{"formula": "hexagonal Zr2Fe3Ni", "sg": "P63/mmc", "xc": "r2SCAN", "total magnetic moment per atom [μB per atom]": 0.00}
{"formula": "tetragonal Ta3FeRu2", "sg": "P4/mmm", "xc": "r2SCAN", "total magnetic moment per atom [μB per atom]": 0.00}
{"formula": "La4PtSn3", "sg": "Pmm2", "xc": "r2SCAN", "total magnetic moment per atom [μB per atom]": 0.05}
{"formula": "rhombohedral K4SrPu3O12", "sg": "R-3", "xc": "r2SCAN+U", "total magnetic moment per atom [μB per atom]": 0.30}
{"formula": "tetragonal Mn2Fe4GeSi", "sg": "P-4m2", "xc": "r2SCAN", "total magnetic moment per atom [μB per atom]": 1.91}
{"formula": "tetragonal FeRhGe", "sg": "P4/nmm", "xc": "r2SCAN", "total magnetic moment per atom [μB per atom]": 0.00}
{"formula": "tetragonal Co2RuIr", "sg": "I-4m2", "xc": "r2SCAN", "total magnetic moment per atom [μB per atom]": 1.02}
{"formula": "cubic Sr4Ru6O18F", "sg": "I23", "xc": "r2SCAN", "total magnetic moment per atom [μB per atom]": 0.00}
{"formula": "orthorhombic AuCrGeSe3", "sg": "Cmcm", "xc": "r2SCAN", "total magnetic moment per atom [μB per atom]": 0.00}
{"formula": "orthorhombic HfCoNiPt", "sg": "Pmmm", "xc": "r2SCAN", "total magnetic moment per atom [μB per atom]": 0.22}
{"formula": "2H-CuFeO2", "sg": "P63/mmc", "observed": "CuFeO2 (delafossite, rhombohedral, R-3m): saturation moment per atom = 1.25 μB (powder, in a saturating field, 8 K, pulsed-field magnetization)", "xc": "r2SCAN+U", "total magnetic moment per atom [μB per atom]": 0.00}
{"formula": "orthorhombic MnFeAl", "sg": "Pnma", "xc": "r2SCAN", "total magnetic moment per atom [μB per atom]": 0.00}
{"formula": "HfTi4Te8", "sg": "C2", "xc": "r2SCAN+rVV10", "total magnetic moment per atom [μB per atom]": 0.25}
{"formula": "rhombohedral Ba2CaNi3F12", "sg": "R-3m", "xc": "r2SCAN+U", "total magnetic moment per atom [μB per atom]": 0.11}
{"formula": "hexagonal Mo15S19", "sg": "P63/m", "xc": "r2SCAN", "total magnetic moment per atom [μB per atom]": 0.03}
{"formula": "C12H14Cl4N2O2U", "sg": "P-1", "xc": "r2SCAN+rVV10", "total magnetic moment per atom [μB per atom]": 0.00}
{"formula": "tetragonal CaCrF4", "sg": "I4/mcm", "xc": "r2SCAN+U", "total magnetic moment per atom [μB per atom]": 0.67}
{"formula": "tetragonal Ba5Au2Zn", "sg": "I4/mcm", "xc": "r2SCAN", "total magnetic moment per atom [μB per atom]": 0.01}
{"formula": "Ni4RhPt5", "sg": "P4/mmm", "xc": "r2SCAN", "total magnetic moment per atom [μB per atom]": 0.67}
{"formula": "rhombohedral RhPdPt2", "sg": "R-3m", "xc": "r2SCAN", "total magnetic moment per atom [μB per atom]": 0.57}
{"formula": "Ba3Mn2TaO9", "sg": "C2/m", "xc": "r2SCAN+U", "total magnetic moment per atom [μB per atom]": 0.00}
{"formula": "monoclinic NiPS", "sg": "P21/c", "xc": "r2SCAN", "total magnetic moment per atom [μB per atom]": 0.28}
{"formula": "tetragonal ScCo5Al4", "sg": "P4/mmm", "xc": "r2SCAN", "total magnetic moment per atom [μB per atom]": 0.00}
{"formula": "monoclinic LaRuO4F", "sg": "C2/m", "xc": "r2SCAN", "total magnetic moment per atom [μB per atom]": 0.00}
{"formula": "orthorhombic Sc6HfIn5", "sg": "Immm", "xc": "r2SCAN", "total magnetic moment per atom [μB per atom]": 0.23}
{"formula": "monoclinic KNa2HfF8", "sg": "P2/m", "xc": "r2SCAN", "total magnetic moment per atom [μB per atom]": 0.00}
{"formula": "tetragonal BaLaNiO4", "sg": "I4mm", "xc": "r2SCAN+U", "total magnetic moment per atom [μB per atom]": 0.14}
{"formula": "ScCoIrSn", "sg": "F-43m", "xc": "r2SCAN", "total magnetic moment per atom [μB per atom]": 0.00}
{"formula": "monoclinic CdPuO2(TeO3)2", "sg": "C2/m", "xc": "r2SCAN+rVV10", "total magnetic moment per atom [μB per atom]": 0.17}
{"formula": "CuSe2Br6", "sg": "P-1", "xc": "r2SCAN+rVV10", "total magnetic moment per atom [μB per atom]": 0.00}
{"formula": "cubic TiMnPtGa", "sg": "F-43m", "xc": "r2SCAN", "total magnetic moment per atom [μB per atom]": 0.00}
{"formula": "RaAgAmTe3", "sg": "Cmcm", "xc": "r2SCAN+rVV10", "total magnetic moment per atom [μB per atom]": 0.00}